| crystal | space group | system | theory | remark | result | experiment |
|---|---|---|---|---|---|---|
| CrNiP8 | P-31c | - | PBE | - | formation energy -0.24 eV/atom | - |
| AlBiS3 | P2_1/m | - | PBEsol | - | volume 23.0 Å³/atom | - |
| ordered Sn0.5Si0.5O2 | C2 | ε_biax = -2% in the (001) plane | MACE-MPA-0 (machine-learned potential) | - | volume 18.1 Å³/atom | - |
| MnCaRb2F6 | P4/mmm | - | PBE+U | - | largest spin moment on one atom 4.670 μB | - |
| CsI | Fm-3m | ε_biax = -3% in the (001) plane | MACE-MPA-0 (machine-learned potential) | - | lowest optical phonon at the zone centre (negative if imaginary) 53.36 cm⁻¹ | - |
| ordered Ga0.75Al0.25N | Pm | ε_biax = -1.5% in the (001) plane | PBE | - | volume 11.2 Å³/atom | - |
| Zn2MgSe3 | P3m1 | - | PBEsol | - | elastic Debye temperature 256.3 K | - |
| Al8NiLa2 | P4/mmm | - | MACE-MPA-0 (machine-learned potential) | - | elastic constant C44 48.66 GPa | - |
| LaHg2 | P6/mmm | - | revPBE+D3(BJ) | - | density of states within about 0.2 eV of the Fermi level 0.670 states/eV per atom; mean Fermi velocity 5.736 10⁵ m/s | - |
| AlB2-type Al2Th | - | +2.4% [0001] uniaxial strain | PBEsol | without LO-TO splitting | highest zone-center phonon 404 cm-1 | - |
| In2Ga2SSe3 | - | sheet, +2.4% biaxial strain in its plane | HSE06@PBE | - | calculated smallest direct gap 1.994 eV | - |
| Mn4HfCaSi4 | C2/m | - | r2SCAN | doubtful: it includes the strain energy of another functional's geometry | formation energy -0.45 eV/atom | - |
| theta-Ni2Si | P6_3/mmc | - | rev-vdW-DF2 | doubtful: it includes the strain energy of another functional's geometry | formation energy -0.50 eV/atom | Ni2Si (δ, orthorhombic, Pnma): formation enthalpy -33.6 kcal/mol, or -0.486 eV/atom |
| NaCl-type AgF | - | - | PET-MAD-S 1.6 (machine-learned potential) | - | volume 14.9 Å³/atom | volume 14.89 Å³/atom (diffraction) |
| AlCuTa2 | Pmmm | - | PBE | - | volume 16.0 Å³/atom | - |
| PdMnSbBi | P3m1 | ε_biax = +0.75% in the (0001) plane | PET-OMat-S (machine-learned potential) | - | volume 22.3 Å³/atom | - |
| YSi3 | Pm-3m | at 10 GPa | PBE | - | mean Fermi velocity 7.582 10⁵ m/s | - |
| ordered In0.25Ga0.5Al0.25P | Cm | - | revPBE | doubtful: it includes the strain energy of another functional's geometry | formation energy -0.38 eV/atom | - |
| ordered Ga0.2Al0.8P0.2As0.8 | R3m | ε_biax = -1% in the (0001) plane | PET-OMat-S+D3(BJ) (machine-learned potential) | - | energy relative to the unstrained cell 2.319 meV/atom; mean in-plane stress, positive in tension -1.690 GPa | - |
| SnCuO2 | P4mm | ε_biax = +3% in the (001) plane | rev-vdW-DF2 | - | density of states within about 0.2 eV of the Fermi level 0.537 states/eV per atom; mean Fermi velocity 2.878 10⁵ m/s; energy relative to the unstrained cell 16.34 meV/atom; mean in-plane stress, positive in tension 5.175 GPa | - |
| ordered Cd0.5Zn0.5S0.75Se0.25 | P3m1 | - | HSE06@PBE | - | calculated smallest direct gap 2.188 eV | - |
| Fe2NaGe3O9 | P-1 | - | PBE+U | - | volume 13.0 Å³/atom | - |
| orthorhombic MgGeN2 | - | - | PBE | - | static dielectric constant 9.5 | - |
| Cu2Pt | Fm-3m | - | EAM (force field) | - | volume 14.5 Å³/atom | - |